DFT results

metaarsenic acid (space group C2/c, #15) by DFT-HSE06 -> calculated band-gap energy 5.10 eV
CaInNaO4Sr (space group P2/c, #13) by an optimally tuned hybrid with spin-orbit coupling -> calculated band-gap energy 5.07 eV
Bi2IrPd7Sb6 (space group P-3m1, #164) by DFT-r2SCAN -> calculated band-gap energy 0.00 eV
MoN8Zr7 (space group Fm-3m, #225) by DFT-r2SCAN -> calculated band-gap energy 0.00 eV
AlBr6InNi (space group P21/m, #11) by DFT-HSE06 -> calculated band-gap energy 3.01 eV
zinc-blende aluminium phosphide by DFT-HSE06 -> calculated band-gap energy 2.28 eV [lab value: band gap = 2.43 eV (zinc blende, 298 K)]
K6Nb5O18Ta (space group Pmm2, #25) by DFT-HSE06 -> calculated band-gap energy 2.98 eV
Rb2S4Se (space group C2, #5) by HSE06+D3 -> calculated band-gap energy 2.42 eV
Ba4PoS3 (space group C2/m, #12) by r2SCAN+rVV10 -> calculated band-gap energy 1.75 eV
magnesium hafnate (space group R-3, #148) by DFT-HSE06 -> calculated band-gap energy 6.78 eV
Li3In17N18 (space group Cm) by DFT-HSE06 -> calculated band-gap energy 0.82 eV
AlKSi (space group P4/nmm, #129) by DFT-r2SCAN -> calculated band-gap energy 0.00 eV
Cu8F48GdLiSb6 (space group R-3, #148) by DFT-HSE06 -> calculated band-gap energy 1.12 eV
C27HfV26 (space group Fm-3m, #225) by DFT-r2SCAN -> calculated band-gap energy 0.00 eV
strontium pyrotantalate (space group P21/c, #14) by DFT-HSE06 -> calculated band-gap energy 4.53 eV [lab value: Sr2Ta2O7 (Cmcm): band gap = 4.6 eV]
BiHf2LuPt3Sn2 (space group Imm2, #44) by HSE06 with spin-orbit coupling -> calculated band-gap energy 0.88 eV
Ca5Ni4O24V6 (space group I4122, #98) by r2SCAN+U+rVV10 -> calculated band-gap energy 3.11 eV
AgAsNa2 (space group Cmcm, #63) by HSE06 with spin-orbit coupling -> calculated band-gap energy 1.22 eV
KCu2AsS4 (space group P3121) by DFT-HSE06 -> calculated band-gap energy 2.08 eV
Ba24F24N7Rh (space group Cm, #8) by r2SCANh -> calculated band-gap energy 2.04 eV
LiO8Ti5 (space group C2/m, #12) by DFT-r2SCAN -> calculated band-gap energy 0.00 eV
AlLa3O7Zn (space group P63, #173) by DFT-HSE06 -> calculated band-gap energy 4.97 eV
BaSnS2 (space group R-3) by DFT-HSE06 -> calculated band-gap energy 2.99 eV [lab value: BaSnS2 (monoclinic, P21/c): band gap = 2.4 eV]
pyrochlore indium germanate by DFT-HSE06 -> calculated band-gap energy 3.06 eV [lab value: In2Ge2O7 (C2/m): band gap = 4.43 eV]